DFT results

NiNbO₂F₂ (space group C2/c, No. 15); r²SCAN; max. atomic spin moment ms: 1.080 μ_B
MgAg (space group P3m1, No. 156); SevenNet-0 (machine-learned potential); cell volume per atom: 19 A^3/atom; vs lab value: MgAg (Pm-3m): volume = 18.00 Å³/atom (diffraction)